Computed values

Formula	Space group	System	Theory	Remark	Result	experiment
SnSiO4	F-43m	-	GGA-PBEsol	-	cell length a 8.132 angstrom; theoretical density 2.603 g/cm³; average nearest-neighbor distance 1.664 angstrom	-
CaMnSe3	I4/m	+1.5% biaxial strain in the (110) plane, other dimensions held	GGA-PBE	not the ground state; doubtful: the cell's symmetry or starting geometry may have kept it from a lower structure	net magnetic moment μ 0.0 μB per atom	-
HfSiO4	F-43m	-	GGA-PBEsol	-	ΔE_f -3.1 eV/atom	HfSiO4 (hafnon (zircon structure), I41/amd): formation enthalpy -2050.6 kJ/mol, or -3.5422 eV/atom (298 K, drop solution calorimetry)
CaGaGeH	P3m1	-1% biaxial strain in the (0001) plane	HSE06@PBE	-	calculated direct band gap 1.654 eV	-
Pb2ZrTiO6	I4mm	-	PBEsol0	-	calculated energy band gap 4.0 eV	-
Zr5Ge3	P63/mcm	+3% uniaxial strain along [0001]	GGA-PBE	-	atomic volume 21 Å³ per atom	-
zinc-blende GaAs	F-43m	-2.4% biaxial strain in the (001) plane	PBE+D2	without LO-TO splitting	maximum zone-center phonon frequency (no LO-TO splitting) 282 cm⁻¹	unstrained GaAs (F-43m): highest zone-centre phonon 269 cm⁻¹ (far-infrared ellipsometry)
tetragonal perovskite BTO	-	+1% uniaxial strain along [001], other dimensions held	HSE06 hybrid DFT	-	calculated direct band gap 3.844 eV	unstrained BaTiO3 (P4mm): smallest direct gap 3.05 eV (298 K, optical absorption)
CSi7	R3	+1.6% biaxial strain in the (0001) plane, other dimensions held	PET-MAD-S 1.6 (machine-learned potential)	-	elastic strain energy 5.770 meV per atom; average in-plane stress (σ_xx + σ_yy)/2 (tensile > 0) 3.541 GPa	-
indium	Im-3m	-	revTPSS	-	atomic volume 25 Å³ per atom	In (I4/mmm): volume 26.14 Å³/atom (diffraction)
InB2N2P	P3m1	-	r2SCAN+D4	-	atomic volume 10 Å³ per atom	-
α-germanium(IV) nitride	-	+1.2% uniaxial strain along [0001]	DFT-LDA	-	directionally averaged hole effective mass (harmonic mean) 1.437 m0	-
GaVS4	Cmcm	+0.8% biaxial strain in the (001) plane	GGA-PBEsol	-	elastic strain energy 0.760 meV per atom; average in-plane stress (σ_xx + σ_yy)/2 (tensile > 0) 0.794 GPa	-
In2Ga3Al3N8	Pm	Pm order with 53% unlike pairs	DFT-LDA	doubtful: it includes the strain energy of another functional's geometry	relative energy vs. the Pm ordering with 60% heteroatomic pairs -0.385 meV per atom	-
MoSeTe	-	sheet	HSE06@PBE	-	calculated direct band gap 1.978 eV	-
MnVPSb	P3m1	at 2 GPa	PET-OMat-S (machine-learned potential)	-	atomic volume 16 Å³ per atom	-
Rb2HfClI5	I4mm	at 2 GPa	HSE06 hybrid DFT	-	calculated direct band gap 2.697 eV	-
Pb2TiHfO6	Amm2	at 6 GPa	HSE03	-	calculated energy band gap 3.1 eV	-
In2TeS	R-3m	-	LAK	-	mean density of states in a window of roughly ±0.2 eV centred on E_F 0.493 states/eV per atom; average Fermi velocity 6.919 10⁵ m/s	-
In8TeSSe6	Cm	+1.6% biaxial strain in the (100) plane	r2SCAN meta-GGA	-	effective mass of electrons 0.11 m0	-
GaAl3B2N6	Cm	-	r2SCAN+rVV10	-	calculated energy band gap 2.5 eV	-
W2MoS3Se3	Cm	-1.5% biaxial strain in the (001) plane	optB86b-vdW	-	calculated energy band gap 0.9 eV	-
ScAl3O6	R3	-	MACE-MPA-0 (machine-learned potential)	-	elastic stiffness coefficient c44 106.0 GPa; Hill-averaged Poisson ratio 0.268; longitudinal sound velocity v_l (polycrystalline) 9.528 km s⁻¹; polycrystalline transverse sound velocity 5.368 km s⁻¹; θ_D from elastic constants 841.1 K	-
TaRuO4	P21/c	-	revPBE	doubtful	mean density of states in a window of roughly ±0.4 eV centred on E_F 0.485 states/eV per atom; spin polarization P close to the Fermi level -62.08 %	-